## Zn2MnFeF10 in P21/c
DFT (r2SCAN) results
total magnetic moment per atom: 0.0 μ_B/atom

## CdVO₃ in Cmcm
r2SCAN+rVV10 results
total magnetic moment per atom: 0.2 μ_B/atom
measured: CdVO3 (Pnma): net moment 0.2 μB/atom (roughly, at 2 K, by SQUID magnetometry, on a polycrystal)

## Pb₂FeNbO₆ in Pmm2, FM ordering
RPBE results
total magnetic moment per atom: 0.4 μ_B/atom

## V₂O₂Se in I4₁md, external pressure of 4.5 GPa
DFT-PBEsol results
total magnetic moment per atom: 0.1 μ_B/atom

## NiO, 2D form, in the SnO lattice
LDA+U results
total magnetic moment per atom: 0.7 μ_B/atom

## RuCo₂Ni in P6̄m2
DFT (r2SCAN) results
total magnetic moment per atom: 1.1 μ_B/atom

## Na₂CaFeF₇ in Ima2
PBE+U results
total magnetic moment per atom: 0.5 μ_B/atom

## YNi₄Si₂ in P4₂/mnm
DFT-PBE results
total magnetic moment per atom: 0.0 μ_B/atom

## fcc Fe in Fm3̄m
DFT-PBE results
remark: doubtful
total magnetic moment per atom: 1.0 μ_B/atom
measured: Fe (fcc, Fm-3m): saturation moment per atom 2.5 μB (film, metastable fcc, epitaxial, high-spin, lattice constant 3.65 A)

## Fe₂CoPdNi₄ in Pmmm
PW91 results
total magnetic moment per atom: 1.3 μ_B/atom

## half-Heusler MnCoTe
revTPSS results
total magnetic moment per atom: 1.3 μ_B/atom

## RuNiC in Fdd2
DFT-PBE results
total magnetic moment per atom: 0.0 μ_B/atom

## Li₂SrCrO₄ in P3₁21
DFT (r2SCAN) results
total magnetic moment per atom: 0.2 μ_B/atom

## ordered VTa₀.₅Nb₀.₅O₄ in C222, -4.5% biaxial strain parallel to (001), zero out-of-plane strain
DFT-PBE results
total magnetic moment per atom: 0.3 μ_B/atom

## ScTiAl2O6 in P-3m1
DFT-PBE results
total magnetic moment per atom: 0.1 μ_B/atom

## Co₄AgCu₃ in I4/mmm
r2SCAN+rVV10 results
total magnetic moment per atom: 0.9 μ_B/atom

## CoF3 in R-3c
DFT-PBEsol results
total magnetic moment per atom: 0.7 μ_B/atom

## AlBiFe₂O₆ in R3, external pressure of 3 GPa
DFT-PBEsol results
total magnetic moment per atom: 0.0 μ_B/atom

## VSe in Cmcm, +0.75% shear, axes [010] and [001]
DFT-PBEsol results
total magnetic moment per atom: 0.0 μ_B/atom

## MnS in R3̄m, +3% biaxial strain parallel to (101̄0), zero out-of-plane strain
DFT-PBEsol results
total magnetic moment per atom: 0.0 μ_B/atom

## hcp Ni in P63/mmc, +3% biaxial strain in the (0001) plane
DFT-PBEsol results
total magnetic moment per atom: 0.6 μ_B/atom
measured: unstrained Ni (Fm-3m): saturation moment per atom 0.606 μB (at absolute zero)

## MnZn in Pm3̄m
RPBE results
remark: not the ground state
total magnetic moment per atom: 1.5 μ_B/atom

## TiFePt₃Ni₃ in P4̄m2, in the CoFePt₃Ni₃ lattice
DFT-PBE results
total magnetic moment per atom: 0.7 μ_B/atom

## CoNi₃ in I4/mmm, +1% [001] uniaxial strain
WC results
total magnetic moment per atom: 0.9 μ_B/atom
measured: unstrained CoNi3 (Fm-3m): saturation moment per atom 0.9 μB (extrapolated to 0 K and infinite field, magnetic induction)